Calculated properties

Task: estimate the optPBE-vdW result for tetragonal SrCu2As2 (space group #129) (remark: doubtful: it includes the strain energy of another functional's geometry).
Answer: formation energy per atom -0.53 eV/atom

Q: What does DFT (PBEsol) give for an Ag substitutional on Fe (AgFe) in L12 Fe3Ga (space group #221) (on 1 of 24 sublattice sites)?
A: The substitution energy is 1.13 eV.

Q: What does DFT (PBEsol) give for a (110) film of MgIr8 (about 12 Å thick ({100} on the underlying cubic axes), with Ru for the outermost Ir)?
A: The avg. NN distance rNN is 2.622 Å, the vertical height h between the lowest and highest atoms is 9.418 Å and the substituent–host NN distance in the slab is 2.581 Å.

Task: estimate the HSE06 hybrid DFT result for a Sb substitutional on As (SbAs) in hexagonal Ba3Ca3As2P4 (space group #189) (on 1 of 6 sublattice sites).
Answer: computed largest Eg near the Fermi energy 0.787 eV and computed energy gap between occupied and unoccupied states 0.787 eV

Task: estimate the r2SCAN meta-GGA result for the monoclinic PtNi2 (0 1 0) surface (space group #12) (3.7-Å-thick slab).
Answer: mean density of states in a window of roughly ±0.2 eV centred on EF 1.220 states/eV per atom, spin polarization ratio near the Fermi energy -72.79 % and maximum local spin moment 0.982 μ_B

Task: estimate the r2SCAN meta-GGA result for Po substituting for S in a sheet of Re2SSeTe2 (1 in 6).
Answer: unit-cell edge length a 6.825 Å, lattice parameter b 7.032 Å, vertical height h between the lowest and highest atoms 4.021 Å, mean dopant-site bond length (CN = 3) 2.745 Å and relative variation of the area per atom 0.644 %

As measured, Co2FeSi (Fm-3m) has an ordered moment of 2.6 μB (L2_1 full Heusler, for Fe, 300 K, XMCD at L2).
Q: What does r2SCAN meta-GGA give for Heusler Co2FeSi?
A: The mean density of states in a window of roughly ±0.4 eV centred on EF is 0.389 states/eV per atom, the spin polarization ratio near the Fermi energy is -29.92 % and the maximum local spin moment is 3.055 μ_B.

Task: estimate the DFT (PBEsol) result for a neutral Cd vacancy (VCd) in monoclinic CdZn3O4 (space group #4) (vs. pure elements, 32 atoms/cell).
Answer: energy of formation 4.28 eV

Q: What does r2SCAN meta-GGA give for the tetragonal CoAg3Zn4 (1 1 0) surface (space group #123) (10.1-Å-thick slab)?
A: The avg. NN distance rNN is 2.618 Å, the vertical distance between the film's topmost and bottommost nuclei is 8.195 Å and the smallest interatomic separation is 2.384 Å.

Q: What does MS2 give for neutral interstitial Mg (Mg(i)) in half-Heusler MgPtSn (vs. pure elements, 24 atoms/cell) (remark: doubtful: it includes the strain energy of another functional's geometry)?
A: The energy of formation is -0.39 eV.

Q: What does r2SCAN meta-GGA give for a neutral V-on-Cu antisite (2-fold site) in BaH2Cu3V2O10 (space group C2/m) (36-atom cell, from the pure elements) (remark: not the ground state)?
A: The energy of formation is -4.19 eV.

Task: estimate the r2SCAN+rVV10 result for the tetragonal Sr3BeN2O (1 1 0) surface (space group #123) (7.9-Å-thick slab).
Answer: ionization potential (IP) 2.92 eV

Q: What does BLYP give for monoclinic Mg2Ge3O8 (space group #12)?
A: The electron band mass is 0.35 mₑ.

Task: estimate the r2SCAN meta-GGA result for an As substitutional on Si (AsSi) (site 2 of 4) in triclinic Sn2GeSi2 (space group #1) (on 1 of 12 sublattice sites).
Answer: substitution energy 0.37 eV

Q: What does HSE06 hybrid DFT give for the tetragonal vanadium(III) oxyfluoride (0 0 1) surface (space group #92) (4.6-Å-thick slab)?
A: The ionization potential (IP) is 5.01 eV.

Q: What does r2SCAN+rVV10 give for the trigonal BeCdSSe (11-20) surface (space group #156) (5.7-Å-thick slab) (remark: doubtful: it includes the strain energy of another functional's geometry)?
A: The specific surface energy is 0.28 J m⁻².

Q: What does DFT (PBEsol) give for tetragonal MoRh2Al (space group #123)?
A: The incompressibility is 252 GPa.

Task: estimate the r2SCAN meta-GGA result for orthorhombic Y2AgNi3Ge4 (space group #21).
Answer: unit-cell edge length a 5.793 Å, lattice parameter b 5.828 Å and unit-cell parameter c 9.850 Å

Task: estimate the HSE06 hybrid DFT result for a neutral In vacancy (VIn) (next to 4 As) in monoclinic In4Ga2PAs5 (space group #5) (vs. pure elements, 36 atoms/cell) (remark: doubtful: it includes the strain energy of another functional's geometry).
Answer: energy of formation 4.07 eV

Q: What does HSE06 hybrid DFT give for rhombohedral SrPdNiZn (space group #160)?
A: The mean density of states in a window of roughly ±0.4 eV centred on EF is 0.327 states/eV per atom.

In experiments on CaGeO3 (P-1), the formation enthalpy is -1280 kJ/mol (298 K, thermochemical tables).
Q: What does DFT-LDA give for CaGeO3 wollastonite (space group P-1) (remark: doubtful: it includes the strain energy of another functional's geometry)?
A: The formation energy per atom is -2.68 eV/atom.

Q: What does r2SCAN meta-GGA give for the hexagonal NiNbP2 (10-10) surface (space group #194) (11.6-Å-thick slab)?
A: The mean density of states in a window of roughly ±0.2 eV centred on EF is 0.503 states/eV per atom.

Task: estimate the HSE06 hybrid DFT result for Ga2Al3SbP4 (space group Cm).
Answer: density 3.538 g/cc, avg. NN distance rNN 2.390 Å, unit-cell edge length a 13.12 Å, lattice parameter b 3.959 Å, unit-cell parameter c 9.684 Å and angle between the a and c axes of the conventional cell 119.6 deg

Task: estimate the DFT (PBEsol) result for rhombohedral Ba2Pt6SiAs (space group #166).
Answer: c33 172.2 GPa, c44 24.40 GPa, isotropic Poisson ratio (VRH) 0.376, longitudinal acoustic velocity (polycrystalline average) 3.735 km s⁻¹, transverse elastic wave velocity in the polycrystal 1.663 km s⁻¹ and Debye characteristic temperature from elastic data 203.0 K

Task: estimate the HSE06 hybrid DFT result for neutral Ag on the Au site (AgAu) (next to 1 Ag, 1 Pd and 6 Sn) in trigonal Pd3Au4AgSn8 (space group #164) (48-site supercell).
Answer: mean density of states in a window of roughly ±0.4 eV centred on EF 0.295 states/eV per atom

Q: What does SevenNet-0 (machine-learned potential) give for monoclinic ScCr2Te4 (space group #12)?
A: The formation energy per atom is -0.61 eV/atom.

Task: estimate the HSE12 result for trigonal VSn2Pt2Se10 (space group #164).
Answer: maximum local spin moment 1.996 μ_B

Q: What does HSE06 hybrid DFT give for the monoclinic Au4Cu2Zn3 (0 1 0) surface (space group #12) (3.8-Å-thick slab)?
A: The E_vac − EF is 4.42 eV.

Task: estimate the r2SCAN meta-GGA result for the D022 VPd3 (1 0 0) surface (space group #139) (5.7-Å-thick slab) (remark: not the ground state; doubtful: it includes the strain energy of another functional's geometry).
Answer: specific surface energy 1.90 J m⁻²

Task: estimate the r2SCAN meta-GGA result for a neutral Ba vacancy (VBa) (12-fold site) in tetragonal barium tetrafluorobromate (space group #82) (44-site supercell).
Answer: computed largest Eg near the Fermi energy 3.787 eV and computed energy gap between occupied and unoccupied states 0.000 eV

Q: What does HISS+SOC give for the (010) surface of Hg3S2Se (space group Cmc21) (7.3 Å film)?
A: The ionization potential (IP) is 6.33 eV.

Q: What does r2SCAN+SOC give for Sc5PtIn4 (space group P4/mmm)?
A: The mean density of states in a window of roughly ±0.2 eV centred on EF is 0.755 states/eV per atom.